DFT results

tetragonal Zr2Ti2IrCu (space group P4/mmm) was studied in r2SCAN+SOC, where its formation energy equals -0.42 eV per atom. C26H26S2 (space group P-1) was studied in DD-r2SCANH, where its theoretical band gap equals 4.17 eV. Within PET-OMat-S (machine-learned potential), Sn2C13Si (space group P3m1) is found to have a formation energy of 0.88 eV per atom. orthorhombic potassium lead tribromide (space group Pnma) was studied in HSE06@PBE, where its theoretical smallest direct gap equals 4.229 eV. Within HSE06 hybrid DFT, orthorhombic SrZnGeSe4 (space group Ama2) is found to have a theoretical smallest direct gap of 2.586 eV. Within r2SCAN meta-GGA, PtPd3Ni2Si3 (space group Amm2) (+1.5% biaxial strain in the (001) plane) is found to have a volume of 13.3 Å³ per atom. Experiment gives Ca2PbO4 (Pbam) a volume of 13.73 Å³/atom (diffraction). tetragonal calcium plumbate (space group I4/mmm) was studied in HSE06 hybrid DFT, where its volume equals 15.0 Å³ per atom. Within MS-B86bl, tetragonal LuMn2Al5 (space group I4/mmm) is found to have a magnetic moment of 0.00 μB per atom.